formula, symmetry, case, method, average volume per atom [Å³ per atom], experiment
Cu2ZnGeTe4, I-4, -, r2SCAN, 27.2, -
Al3NP2, P3m1, -, HSE06, 16.8, -
Cd3Zn2Se3Te2, Cm, -, PBEsol, 27.9, -
Na6OSI2, Fm-3m, -, HSE06, 24.6, -
Hf3TaO (hafnium tantalum oxide), Pm-3m, +4.5% axial strain in the [110] direction, r2SCAN+SOC, 17.8, -
V2Ir3Al intermetallic, P4/mmm, -, SevenNet-l3i5 (machine-learned potential), 14.0, -
CuNi4AlP (copper nickel aluminum phosphide), P4/mmm, -, r2SCAN+rVV10, 11.3, -
Cu2TiCl6 (copper titanium chloride), R3, -, rVV10, 22.1, -
Sr2CoAuC (strontium cobalt gold carbide), P4/mmm, -, PBEsol, 20.9, -
BaPdO3 (barium palladium oxide), P63mc, -, SevenNet-0+D3(BJ) (machine-learned potential), 15.1, -
Sr2Pd2Ag intermetallic, Immm, -, HSE06, 25.0, -
CaZn2Ga2 intermetallic, Fmmm, -, LDA, 17.8, -
W2Al3, P4/m, -, r2SCAN, 15.1, -
Ga3Al2P2Sb3, R3m, -, B3LYP, 26.3, -
GaAlB2P4, Amm2, -, revM06, 15.6, -
SnFBr, C2/m, under 6 GPa pressure, rVV10, 20.0, -
Ba3SrHf2Se6S2, C2, -, MACE-MPA-0 (machine-learned potential), 33.3, -
BaPo, Fm-3m, -, optPBE-vdW, 46.9, -
BaFeRhP2 (barium iron rhodium phosphide), I-4m2, -, rev-vdW-DF2, 18.7, -
TiSe2 (titanium selenide), P21/m, -, PBEsol, 21.5, TiSe2 (P-3m1): volume 21.60 Å³/atom (diffraction)
LaFeRhSi2 (lanthanum iron rhodium silicide), F222, -, PBEsol, 16.5, -
YZr2Al6 intermetallic, P6/mmm, -, LDA, 18.0, -
NaCuHgSnSSe3, P1, -, PET-MAD-S 1.6 (machine-learned potential), 26.5, -
Rb3BAs2, C2/c, under 4.5 GPa pressure, r2SCAN+rVV10, 28.6, Rb3BAs2 (C2/c) at ambient pressure: volume 34.62 Å³/atom (diffraction)